Computed values

B2NP [No. 115], -3% biaxial strain in the (110) plane / GFN1-xTB (tight binding) / volume: 8.4 Å³ per atom
tetragonal PdO [P42/mmc], +3% uniaxial strain along [001] / LAK / volume: 13.3 Å³ per atom; vs observed: unstrained PdO (P42/mmc): volume = 12.23 Å³/atom (diffraction)